Computed values

ordered In$_{2}$Sb$_{0.5}$As$_{2.5}$ [Imm2]; HSE; calculated E$_{g}$ 0.40 eV
lead bismuth titanium oxide PbBi$_{2}$TiO$_{6}$ [R3]; HSE; E$_{form}$ -1.63 eV atom⁻¹
beryllium mercury cadmium telluride BeHgCdTe$_{3}$ [Imm2]; revPBE0; calculated minimum vertical band gap 2.009 eV
AuC$_{4}$N$_{3}$ [Ima2]; HSE06+D3; calculated density 3.747 g/cm3; mean nearest-neighbour (NN) spacing 1.290 Å; unit-cell parameter a 7.428 Å; cell parameter along the b axis 10.62 Å; unit-cell edge length c 6.448 Å; mean Au-site bond distance (CN = 3) 2.136 Å
ScPd$_{2}$ intermetallic [Fddd]; WC; calculated E$_{g}$ 0.00 eV
ordered Sn$_{0.375}$Si$_{0.625}$ [R3m]; HSEsol; calculated minimum vertical band gap 0.599 eV
MgAu$_{2}$Ga intermetallic [P4/mmm]; HSE; atomic volume 17.2 Å^3/atom [measured: MgAu2Ga (P63/mmc): volume 17.91 Å³/atom (297 K, diffraction)]
TaNb3Mo4 [Pmmm]; HSE12s; atomic volume 16.4 Å^3/atom